crystal & space group & case & observed & theory & remark & result \\
\hline
SrSi$_2$ & No. 186 & - & SrSi2 (P4332): Debye temperature = 380 K (polycrystal, from elastic constants, quoted from Hashimoto et al.) & PET-MAD-S 1.6 (machine-learned potential) & - & elastic constant C44 38.94 GPa; Poisson's ratio (Hill average) 0.226; longitudinal speed of sound in a polycrystal 5.733 km/s; transverse speed of sound in a polycrystal 3.411 km/s; elastic Debye temperature 387.7 K \\
Sr$_2$CaS$_3$ & No. 164 & - & - & HSE & - & calculated smallest direct gap 4.072 eV \\
Fr$_3$TeS & No. 174 & - & - & r²SCAN & - & density 5.558 g/cm³; mean distance to the nearest neighbour 3.377 Å; lattice constant a 9.680 Å; lattice constant c 6.102 Å; mean distance from S to its nearest neighbour 2.126 Å \\
NbTaAl$_2$ & No. 65 & - & - & r²SCAN & - & density 8.193 g/cm³; mean distance to the nearest neighbour 2.819 Å; lattice constant a 5.644 Å; lattice constant b 8.353 Å; lattice constant c 2.819 Å; mean distance from the Nb site to its 12 nearest neighbours 2.865 Å \\
CsCuSe & No. 63 & +2.4% uniaxial strain along [100], other dimensions held & - & optPBE-vdW & without LO-TO splitting & highest zone-center phonon 309 cm-1 \\
Cs$_3$Rb$_3$ZnHg$_2$Te$_3$ & No. 44 & - & - & PET-OMat-S (machine-learned potential) & - & volume 44 Å³/atom \\
BeZn$_2$CdS$_4$ & No. 111 & - & - & evGW0@r2SCAN & - & calculated smallest direct gap 3.655 eV \\
TiMoAl$_2$ & No. 44 & - & - & MACE-MPA-0 (machine-learned potential) & without LO-TO splitting & highest zone-center phonon 280 cm-1 \\
TaNb$_5$ & No. 12 & - & - & HSE & - & calculated band gap 0.0 eV \\
SnB2TiO6 & R-3 & - & - & GGA-PBEsol & - & volume 11 Å³/atom \\
ZnHg$_2$O$_3$ & No. 9 & - & - & TM & doubtful: it includes the strain energy of another functional's geometry & formation energy -0.6 eV/atom \\
Ni$_3$ZnC & No. 221 & +0.8% biaxial strain in the (001) plane & - & CHGNet 0.3.0 (machine-learned potential) & - & volume 11 Å³/atom \\
orthorhombic CrB & - & - & - & r²SCAN & - & density of states within about 0.2 eV of the Fermi level 0.613 states/eV per atom; mean Fermi velocity 3.569 10⁵ m/s; shear modulus (Hill average) 238.4 GPa; Young's modulus (Hill average) 574.9 GPa; Poisson's ratio (Hill average) 0.206; longitudinal speed of sound in a polycrystal 10.07 km/s \\
Hf$_2$CuRh & No. 123 & - & - & r2SCAN+rVV10 & - & calculated band gap 0.0 eV \\
CsSnF$_2$Br & No. 8 & +1.5% uniaxial strain along [010], other dimensions held & - & DD-PBE0 & - & calculated band gap 5.2 eV \\
Na$_2$AgPoF & No. 123 & - & - & GGA-PBEsol & doubtful: the cell and its end members may not have kept one structure & energy of mixing from Na3PoF and Ag3PoF in the Pm-3m structure -43.37 meV/atom \\
TiMo$_3$ & No. 71 & - & - & r²SCAN & - & lowest optical phonon at the zone centre (negative if imaginary) 184.8 cm⁻¹ \\
zinc-blende ZnO & - & -1.6% biaxial strain in the (110) plane & - & Tersoff (force field) & - & energy relative to the unstrained cell 1.965 meV/atom; mean in-plane stress, positive in tension -1.139 GPa \\
D022 NbNi$_3$ & - & -0.5% uniaxial strain along [110] & - & r²SCAN & - & mean transverse strain 0.152 % \\
ScNbSe$_4$ & No. 13 & - & - & GGA-PBEsol & - & formation energy -1.0 eV/atom \\
K$_2$NaLiSSe & No. 25 & -0.5% biaxial strain in the (100) plane & - & r²SCAN & - & calculated band gap 3.1 eV \\
PtAu$_5$ & No. 65 & -3.6% biaxial strain in the (100) plane & - & GGA-PBEsol & - & density of states within about 0.2 eV of the Fermi level 0.275 states/eV per atom; energy relative to the unstrained cell 25.57 meV/atom; mean in-plane stress, positive in tension -7.944 GPa \\
zinc-blende BeSe & No. 216 & at 10 GPa & BeSe (zincblende, F-43m) at ambient pressure: smallest direct gap = 5.5 eV (direct gap at zone centre) & HSE & - & calculated smallest direct gap 6.030 eV \\
CaPt3Al2 & P6/mmm & - & - & r²SCAN & - & density of states within about 0.2 eV of the Fermi level 0.246 states/eV per atom; Drude plasma energy (mean over directions) 5.723 eV; Drude plasma energy (in the basal plane) 3.270 eV; Drude plasma energy (along c) 8.767 eV; resistivity times mean free path, ρλ (mean over directions) 15.78 10⁻¹⁶ Ω m²; resistivity times mean free path, ρλ (in the basal plane) 39.26 10⁻¹⁶ Ω m² \\